DFT results

Formula	Space group	System	Theory	Remark	Result	experiment
hexagonal GaInSeTe	P-6m2	Ge_Ga, at a (0001) biaxial strain of -0.5% (ordered structure's axes), site fraction 1/8	PBEsol+D3	doubtful: it includes the strain energy of another functional's geometry	energy of substitution 1.26 eV	-
tetragonal SnCdNa2S4	I-42m	-	PBE+D3(BJ)	doubtful: it includes the strain energy of another functional's geometry	formation energy -0.88 eV atom⁻¹	-
orthorhombic VTlO3	Pbcm	(0 1 0) facet, 21.9-Å-thick slab	PBE+U	doubtful: it includes the strain energy of another functional's geometry	surface energy 0.22 J/m²	-
HgZnSSe	P3m1	Sb substituting for Se, 1 in 9	MS2	doubtful: the moment doesn't fit the electron count, so bands are partly filled on this k-mesh	total spin moment ms of the cell 0.500 μB; largest atomic spin magnetic moment 0.096 μB	-
HgNi2Si	-	thin (110)-oriented layer, about 8 Å thick, orientation given in the ordered crystal's axes, with zinc in place of the outermost mercury	DFT (PBE)	-	vacuum work function 4.55 eV	-
alpha-PtO2	P-3m1	-	HSE06@PBE	-	calculated VBM–CBM gap 2.82 eV	PtO2 (P-3m1): band gap = 1.3 eV (film, optical)
GaIn2Al3Te2Se4	-	nanosheet	DFT (PBEsol)	doubtful	electron affinity χ 3.96 eV	-
La2InGa11	Cm	-	DFT-LDA	doubtful: it includes the strain energy of another functional's geometry	mixing enthalpy with respect to P4/nbm LaIn6 and P4/nbm LaGa6 -0.799 meV per atom	-
monoclinic Nb2AsP	Pc	-	DFT (PBE)	-	volume per atom 16.8 Å3/atom	-
tetragonal VHfGe	I4/mmm	(0 0 1) facet, 21.6-Å-thick slab	DFT (PBE)	-	vacuum work function 3.13 eV	-
monoclinic Sc2YN3	P2/m	-	DFT (PBEsol)	-	lattice constant a 5.643 Å; lattice parameter b 3.260 Å; unit-cell edge length c 7.979 Å	-
Co2Sb	P4/nmm	(100) surface, 7.4 Å film	DFT (PBEsol)	-	density of electronic states g(E) within roughly 0.2 eV on either side of the Fermi level 1.305 states/eV per atom; DOS spin polarization near EF -46.60 %; largest atomic spin magnetic moment 1.560 μB	-